Simulation summary

Measurements on unstrained Sr2TiO4 (I4/mmm) find a band gap of 3.25 eV (powder, photoelectrochemical photocurrent spectrum). optB88-vdW gives Ruddlesden-Popper strontium orthotitanate (shear strain of +3% between the [110] and [001] directions) a computed E_gap of 2.05 eV.
When unstrained BN (3-layer polytype, R3m) is measured, the optical gap is 5.95 eV (8 K, micro-photoluminescence). GFN1-xTB (tight binding) predicts that r-boron nitride (shear strain of +3% between the [1-100] and [11-20] directions) has a computed E_gap of 4.01 eV.
BLYP gives AgAlClBr3 (P1, No. 1) a computed E_gap of 3.27 eV.
When La2O3 (P-3m1) is measured, the band gap is 5.4 eV (single crystal, optical absorption edge). TASK gives hexagonal La2O3 (P-3m1) a computed E_gap of 5.21 eV.